Computed values

| Formula | Symmetry | Method | Result | lab value |
|---|---|---|---|---|
| lithium chlorite | P4_2/ncm, no. 138 | r2SCAN+rVV10 | average volume per atom 13.7 Å³ per atom | volume = 14.35 Å³/atom (293 K, diffraction) |
| Sn3TeSe2 | Immm, no. 71 | r2SCAN+rVV10 | σ_abs/V for a small spherical nanoparticle in water at λ = 400–700 nm 8.7 μm²/μm³; σ_abs/V for a small spherical nanoparticle in water at λ = 700–1350 nm 2.0 μm²/μm³ | - |
| YGaSe2 | R-3m | r2SCAN+rVV10 | conduction-band effective mass 0.56 m₀ | - |
| Mg2Pd6Ag | P4_2/mnm, no. 136 | r²SCAN | ΔHf -0.41 eV/atom | - |
| MgZnSnF6 | P312, no. 149 | r²SCAN | fluorine 2p occupation number per atom 5.7; occupied F 2p band center relative to the valence band maximum -4.18 eV | - |
| ordered TiFeRhGa0.5Al0.5 | P-4m2, no. 115 | r²SCAN | rate of change of the band gap with pressure 1.4 meV/GPa; calculated dE_g/d ln V -0.31 eV; calculated logarithmic volume derivative of the minimum direct bandgap -0.29 eV; bulk modulus −V(∂P/∂V) 214 GPa | - |
| C2H3CuN4 | P21/c | r2SCAN+rVV10 | energy above the convex hull 147 meV atom⁻¹; atomisation energy per atom 4.60 eV/atom; calculated density 2.69 g/cm³ | - |
| Cs2KTiBr6 | Immm, no. 71 | r2SCAN+U+rVV10 | electron mass parallel to the a-axis 2.1 m₀; electron m* (∥ b) 3.8 m₀; electron effective mass along c 14 m₀ | - |
| C7H8O2 | P21/c | r2SCAN + spin-orbit coupling | spin splitting of the valence band 0.00 meV; VB spin-splitting coefficient α 0.00 eV Å; SOC-induced conduction-band spin splitting 0.00 meV; conduction-band spin-splitting coefficient α 0.00 eV Å | - |
| Ca2Pt4Ge3As | P-4m2, no. 115 | r²SCAN | zz component of the Ca electric-field-gradient tensor in its principal axis system -0.52 ×10²¹ V/m²; asymmetry parameter η of the Ca EFG tensor 0.85; Ca quadrupolar coupling magnitude 0.513 MHz; highest Ca NQR frequency 0.101 MHz; zz component of the As electric-field-gradient tensor in its principal axis system -7.75 ×10²¹ V/m²; asymmetry parameter η of the As EFG tensor 0.00 | - |
| CaLa4Pt4 | I4/m, no. 87 | r²SCAN | resistivity–mean free path product along the worst axis 26.7 ×10⁻¹⁶ Ω m² | - |
| LaCrSi | Pnma, no. 62 | r²SCAN | mean Bader atomic volume of lanthanum 22.9 Å³; mean Bader atomic volume of chromium 16.4 Å³; mean Bader atomic volume of silicon 26.6 Å³ | - |
| Ag5InTe6 | C2/m, no. 12 | r2SCAN+rVV10 | Fermi-level density of states 0.40 per eV per atom | - |
| ordered Mg0.25Hg0.5Cd0.25S | I-42m, no. 121 | HSE | calculated Eg^dir 1.73 eV; calculated band gap with SOC 1.72 eV; calculated SOC-corrected minimum direct gap 1.72 eV | - |
| UPu3P4 | Pm-3m | r²SCAN | average volume per atom 23.4 Å³ per atom | - |
| La3Au2 | I4/mmm, no. 139 | r²SCAN | DOS at EF with SOC 0.86 per eV per atom | - |
| Li10Zn4O9 | P4_2/nmc, no. 137 | r²SCAN | ΔHf -1.88 eV/atom | - |
| RhPt6Ag | P4/mmm, no. 123 | r²SCAN | resistivity–mean free path product along the worst axis 9.18 ×10⁻¹⁶ Ω m²; spin polarization of the current 17 % | - |
| Hf2TiNi3PdAs4 | Pm, no. 6 | r²SCAN | NN Ni–As separation 2.34 angstrom; NN Pd–As separation 2.49 angstrom; NN Ti–As separation 2.50 angstrom; NN Hf–As separation 2.70 angstrom | - |
| RbNaSnF6 | P-31c, no. 163 | r²SCAN | average partial charge on rubidium by Bader partitioning 0.94 e; average partial charge on sodium by Bader partitioning 0.91 e; average partial charge on tin by Bader partitioning 2.82 e; average partial charge on fluorine by Bader partitioning -0.78 e | - |
| CaAgIn6 | Cmmm, no. 65 | r²SCAN | resistivity–mean free path product along the worst axis 14.7 ×10⁻¹⁶ Ω m² | - |
| Bi2SbSe4 | C2/m | r2SCAN+rVV10 | bismuth 6s occupation number per atom 2.0; EF-referenced center of mass of the occupied Bi 6s partial DOS -11.41 eV; bismuth 6p occupation number per atom 2.4; antimony 5s occupation number per atom 1.9; EF-referenced center of mass of the occupied Sb 5s partial DOS -9.07 eV; antimony 5p occupation number per atom 2.6 | - |
| ordered Cu2Sn0.5Ge0.5 | Cmcm, no. 63 | r²SCAN | absorptive part of the interband relative permittivity at 3 eV 10; absorptive part of the interband relative permittivity at 5 eV 7.6 | - |
| ordered HgSe0.8S0.2 | R3m, no. 160 | r2SCAN+rVV10 | Fermi-level density of states 0.008 per eV per atom | - |